ordered Mg$_{0.5}$Zn$_{0.5}$Se [P$\bar{4}$m2], under biaxial strain of +0.5% in the (100) plane
functional: PET-MAD-S 1.6 (machine-learned potential)
lowest optical phonon frequency at Γ (imaginary shown as negative): 78.93 cm⁻¹

Zn$_3$SeTe$_2$ [P3m1]
functional: PET-OMAD-S (machine-learned potential)
remark: without LO-TO splitting
highest Γ-point phonon frequency: 214 cm⁻¹

Bi$_2$Ag$_2$KCs$_3$ [Pm]
functional: PET-OMat-S (machine-learned potential)
atomic volume: 44 Å³/atom

tin(II) oxide [F$\bar{4}$3m]
functional: MACE-MPA-0 (machine-learned potential)
atomic volume: 21 Å³/atom
experimental value: SnO (P4/nmm): volume = 17.48 Å³/atom (diffraction)

In$_3$Te$_2$S [I4/mmm]
functional: DFT (LDA)
near-Fermi-level density of states (DOS, window half-width ≈ 0.2 eV): 0.449 states/eV per atom

Mg$_3$SSe$_2$ [P3m1]
functional: DFT-PBEsol
calculated electronic band gap: 2.5 eV

Pb$_3$Sn [Fm$\bar{3}$m]
functional: PET-OMat-S (machine-learned potential)
formation energy from the elements: 0.0 eV atom⁻¹

tetragonal barium metatitanate, uniaxial strain ε = +1% along [001]
functional: vdW-DF-cx
atomic volume: 13 Å³/atom
experimental value: unstrained BaTiO3 (P4mm): volume = 12.86 Å³/atom (diffraction)

ScMn6Sn6 [P6/mmm], no spin
functional: DFT-PBE
remark: doubtful
near-Fermi-level density of states (DOS, window half-width ≈ 0.4 eV): 1.594 states/eV per atom

Au$_6$PdPt [P4/mmm], biaxially strained by +2.4% in the (001) plane, cell otherwise fixed
functional: DFT-PBE
near-Fermi-level density of states (DOS, window half-width ≈ 0.2 eV): 0.441 states/eV per atom
average in-plane stress (tensile positive): 6.452 GPa

MgHgZn2O4 [P3m1]
functional: DFT-PBE
B$_0$: 108 GPa

ordered Ba$_{0.5}$Sr$_{0.5}$F$_2$ [R$\bar{3}$m]
functional: PET-MAD-S 1.6 (machine-learned potential)
B$_0$: 66 GPa

Zn$_3$S$_2$Se [I$\bar{4}$m2]
functional: DFT-PBEsol
lowest optical phonon frequency at Γ (imaginary shown as negative): 71.46 cm⁻¹

In4AlP5 [Imm2], -2.4% biaxial strain in the (100) plane, other dimensions held
functional: HSE06@PBE
calculated minimum direct band gap: 1.818 eV
experimental value: Al0.2In0.8P (P63mc): band gap = 1.8 eV (nanostructure, 300 K, broad cathodoluminescence peak assigned to the shell)

VTaNb$_4$C$_2$N$_4$ [Cm], +2% strain along [100], no Poisson relaxation
functional: DFT-PBEsol
near-Fermi-level density of states (DOS, window half-width ≈ 0.4 eV): 0.486 states/eV per atom
strain energy E$_s$: 6.875 meV per atom
uniaxial stress (+ tensile, − compressive): 10.50 GPa

Ir5B4 [P63/mmc]
functional: PET-OMat-S (machine-learned potential)
polycrystalline shear modulus in the Voigt-Reuss-Hill approximation: 102.6 GPa
E$_{VRH}$: 275.8 GPa
second-order elastic constant C$_{11}$: 420.5 GPa
second-order elastic constant C$_{12}$: 275.1 GPa
second-order elastic constant C$_{13}$: 236.7 GPa
second-order elastic constant C$_{33}$: 340.3 GPa

VTiHfN$_3$ [I4mm], under biaxial strain of +1% in the (001) plane
functional: DFT-PBEsol
near-Fermi-level density of states (DOS, window half-width ≈ 0.2 eV): 0.540 states/eV per atom
strain energy E$_s$: 4.142 meV per atom
average in-plane stress (tensile positive): 6.799 GPa

NbRuSr$_2$O$_6$ [I4/m], under biaxial strain of +1.6% in the (001) plane
functional: DFT-PBEsol
near-Fermi-level density of states (DOS, window half-width ≈ 0.2 eV): 0.338 states/eV per atom
spin polarisation of the electronic states near the Fermi level: -69.71 %
largest local magnetic moment (spin contribution): 0.744 Bohr magnetons
strain energy E$_s$: 6.059 meV per atom
average in-plane stress (tensile positive): 5.220 GPa

ordered Mg$_{0.125}$Zn$_{0.875}$S [P3m1], under biaxial strain of +3% in the (0001) plane
functional: DFT-PBE
m$_e$*: 0.17 m_e

AlFeLa$_2$O$_6$ [P4/mmm]
functional: DFT (r2SCAN)
remark: doubtful
largest local magnetic moment (spin contribution): 2.355 Bohr magnetons

AlAgAu [R3m]
functional: PET-OMAD-S (machine-learned potential)
remark: without LO-TO splitting
highest Γ-point phonon frequency: 299 cm⁻¹

Al$_4$CuNi [P4/mmm]
functional: DFT-PBE
near-Fermi-level density of states (DOS, window half-width ≈ 0.2 eV): 0.361 states/eV per atom

Cu$_6$YLu [R$\bar{3}$m]
functional: MACE-MPA-0 (machine-learned potential)
formation energy from the elements: -0.2 eV atom⁻¹

silicon(IV) selenide [I$\bar{4}$2d], keeping the SiS$_2$ lattice
functional: DFT-PBEsol
lowest optical phonon frequency at Γ (imaginary shown as negative): 84.69 cm⁻¹

SrNaP [P$\bar{6}$2m], under biaxial strain of +0.5% in the (0001) plane
functional: DFT-PBE
lattice constant a: 7.738 Å
lattice constant c: 4.487 Å
mass density: 3.032 g cm⁻³
mean distance to the closest neighbouring atom: 3.031 Å
minimum first-shell distance around Na: 2.922 Å
longest Na bond length in the first coordination shell: 3.576 Å

TaWNbS$_6$, two-dimensional structure
functional: WC
valence band maximum below the vacuum level: 5.8 eV

HfZrSe4 [P-3m1], +2.25% biaxial strain in the (0001) plane
functional: DFT-PBE
calculated minimum direct band gap: 0.830 eV

CdCsIBr$_2$ [P4/mmm]
functional: DFT (r2SCAN)
atomic volume: 37 Å³/atom

trigonal Te [P3221], +1% uniaxial strain along [1-100], other dimensions held
functional: B3LYP
calculated electronic band gap: 0.7 eV
experimental value: unstrained Te (hexagonal, P3121): band gap = 0.33 eV

SrMnO3 [I4/mcm]
functional: DFT-PBEsol
largest local magnetic moment (spin contribution): 2.461 Bohr magnetons
experimental value: SrMnO3 (cubic perovskite, Pm-3m): ordered moment = 2.6 μB (for Mn)

Co$_3$Fe$_5$ [Im$\bar{3}$m], biaxially strained by +3% in the (111) plane, cell otherwise fixed
functional: CHGNet 0.3.0 (machine-learned potential)
strain energy E$_s$: 20.44 meV per atom
average in-plane stress (tensile positive): 9.318 GPa

Hf$_2$SnBaO$_6$ [P4/mmm]
functional: SCAN
remark: doubtful: it includes the strain energy of another functional's geometry
formation energy from the elements: -3.2 eV atom⁻¹